Simulation summary

Formula & Symmetry & Method & Cell volume per atom [Å³/atom] & lab value \\
\hline
NiCuS2 & R3m & r²SCAN+rVV10 & 15.2 & - \\
K2S5 & P212121 & r²SCAN+rVV10 & 25.4 & volume 26.66 Å³/atom (diffraction) \\
GaS2 & P-1 & HSE06+D3 & 21.2 & - \\
BaAg2Te2 & Pnma & r²SCAN+rVV10 & 29.8 & - \\
Th5Gd & Cmmm & DFT (r2SCAN) & 32.3 & - \\
Rb2InGe4As7 & Cm & DFT (r2SCAN) & 28.6 & - \\
HfTl2Te3 & P2_1/m & hybrid DFT (HSE06) & 34.6 & - \\
Y2MgSe4 & Fd-3m & DFT (r2SCAN) & 28.1 & - \\
RbSc3S4 & P63/mmc & DFT (r2SCAN) & 20.8 & - \\
La32PN31 & Pm-3m & DFT (r2SCAN) & 18.9 & - \\
Na2Ba6Nb2O17P2 & P-3m1 & DFT (r2SCAN) & 14.8 & volume 14.69 Å³/atom (diffraction) \\
ZnCdAg2 & P4/mmm & DFT (r2SCAN) & 17.1 & - \\
MgCu2-type Fe2Sc & - & DFT (r2SCAN) & 14.5 & volume 14.53 Å³/atom (diffraction) \\
HoP5 & P2_1/m & DFT (r2SCAN) & 20.2 & - \\
AgAl3P2Te2 & P-4m2 & r²SCAN+rVV10 & 24.9 & - \\
CdI2 & I-42d & r²SCAN+rVV10 & 40.5 & CdI2 (P3m1): volume 35.45 Å³/atom (diffraction) \\
MgTi4Co5 & P4/mmm & DFT (r2SCAN) & 13.4 & - \\
Cs2Mo4O13 & P-1 & r²SCAN+rVV10 & 16.5 & - \\
Be36C36AsN71 & Fmm2 & DFT (r2SCAN) & 9.6 & - \\
Cu2ZnSnS4 & I-4 & hybrid DFT (HSE06) & 20.2 & volume 20.02 Å³/atom (293 K, diffraction) \\
GaSiTe & R-3m & r²SCAN+rVV10 & 26.6 & - \\
Ga2GeS & I-42d & HSE06+D3 & 21.4 & - \\
TaZr15O32 & P1 & DFT (r2SCAN) & 11.8 & - \\
CaS2C2N2 & C2/c & hybrid DFT (HSE06) & 17.8 & volume 17.37 Å³/atom (diffraction) \\
K2Si & R-3m & r²SCAN+rVV10 & 37.3 & - \\
GaOF & P4_12_12 & hybrid DFT (HSE06) & 11.4 & - \\
TaZr36Ge17N18 & P-6m2 & DFT (r2SCAN) & 15.9 & - \\
tetragonal BiLaOS2 & - & optB86b-vdW & 22.7 & - \\
CuPd3 & R-3m & DFT (r2SCAN) & 14.2 & - \\
In2CuAgSe4 & I-4 & r²SCAN+rVV10 & 25.8 & - \\
NiMn2Se4 & Fd-3m & DFT (r2SCAN) & 20.0 & - \\
Ho2Ir2Si & Immm & DFT (r2SCAN) & 19.3 & - \\